Calculated properties

Calculations on Pt4VNb3O13 in R3m with PBE+U yield an energy of formation of -1.8 eV/atom.
With PBEsol, we obtain for ScCu₂ in I4/mmm a density of states within about 0.2 eV of the Fermi level of 0.378 states/eV per atom and a mean Fermi velocity of 5.069 10⁵ m/s.
With optB88-vdW, we obtain for Nb3W3C2N4 in Cm (+2.25% biaxial strain in the (001) plane) a density of states within about 0.4 eV of the Fermi level of 0.188 states/eV per atom.
With LDA, we obtain for VGe₂As in R3m (remark: doubtful: it includes the strain energy of another functional's geometry) an energy of formation of 0.1 eV/atom.
Calculations on a 2D slab of NbWTe₄ (+2% uniaxial strain along a shortest lattice vector) with PBEsol (remark: doubtful: the average over energy may be far from the value at the Fermi level itself, and can even change the other way) yield a density of states within about 0.2 eV of the Fermi level of 0.666 states/eV per atom.
With WC, we obtain for ordered Ga₀.₈₇₅Al₀.₁₂₅P₀.₇₅Sb₀.₂₅ in Pm (remark: doubtful: the gap is so narrow that the bands may be crossed or inverted) a calculated smallest direct gap of 0.070 eV.
With PBEsol, we obtain for ordered Zr₀.₅Ti₀.₅Cu in Amm2 (+1.6% biaxial strain in the (100) plane) a lattice constant a of 3.968 Å, a lattice constant b of 3.071 Å, a lattice constant c of 10.37 Å, a density of 6.995 g/cm³, a mean distance to the nearest neighbour of 2.559 Å and a shortest distance from Zr to its first shell of neighbours of 2.699 Å.
With PBE, we obtain for Nb2CrP in C2 a net moment of 0.0 μB/atom.
Calculations on TiAl3-type VPt₃ (-1% uniaxial strain along [110]) with PET-OMat-S (machine-learned potential) yield a volume of 15 Å³/atom. Experimentally, unstrained VPt3 (I4/mmm) has a volume of 14.36 Å³/atom (diffraction).
With r2SCAN, we obtain for WCrAs₂Cl₂ in P6̄m2 a net moment of 0.2 μB/atom.
With SevenNet-l3i5 (machine-learned potential), we obtain for ZrSi₅N₈ in Pm an energy of formation of -1.0 eV/atom.
With optB88-vdW, we obtain for TaMoS₂Se₂ in P3m1 an energy of formation of -0.9 eV/atom.
With GFN1-xTB (tight binding), we obtain for ordered W₀.₇₅Mo₀.₂₅Se₂ in P6̄m2 (+1.5% uniaxial strain along [1-100]) a volume of 19 Å³/atom.
Calculations on NaYC₂O₆ in C2 (+1.6% uniaxial strain along [100], other dimensions held) with PBEsol yield a calculated smallest direct gap of 4.578 eV.
With EAM (force field), we obtain for Au₃Ag₅ in Pm (+1% uniaxial strain along [100]) an energy relative to the unstrained cell of 0.361 meV/atom and a uniaxial stress, positive in tension of 0.680 GPa.
With LDA, we obtain for ordered Mg₀.₂₅Cd₀.₅Zn₀.₂₅Se in P3m1 a calculated smallest direct gap of 0.919 eV.
With PBE, we obtain for βII-Li₃VO₄ (at 12 GPa) (remark: doubtful) a hole mass (harmonic mean over directions) of 1.924 m_e.
Calculations on In2GaAlO6 in R3 with PBE+D3 yield a volume of 11 Å³/atom.
Calculations on Mg₂ZnO₃ in P6̄m2 (+1% biaxial strain in the (0001) plane) with PET-OMAD-S (machine-learned potential) yield a volume of 11 Å³/atom.
With vdW-DF-cx, we obtain for MnP-type FeP in Pnma a largest spin moment on one atom of 0.593 μB. As measured, it has an ordered moment of 0.41 μB (MnP type, for Fe, double helix).
Calculations on ordered Sr₀.₅Ca₀.₅SnO₃ in P4/mmm with PBE (remark: without LO-TO splitting) yield a top optical phonon of 756 cm-1.
With PBE, we obtain for LaYNb2O8 in I-4 (remark: doubtful) a hole mass (harmonic mean over directions) of 2.194 m_e.
Calculations on Nb₃Sn in Pm3̄m (at 1.5 GPa) with r2SCAN yield a density of states within about 0.2 eV of the Fermi level of 0.940 states/eV per atom and a mean Fermi velocity of 3.075 10⁵ m/s.
Calculations on NaY₂Zn₈In in Pmm2 (+1.6% uniaxial strain along [001]) with CHGNet 0.3.0 (machine-learned potential) yield an energy relative to the unstrained cell of 0.439 meV/atom and a uniaxial stress, positive in tension of 0.448 GPa.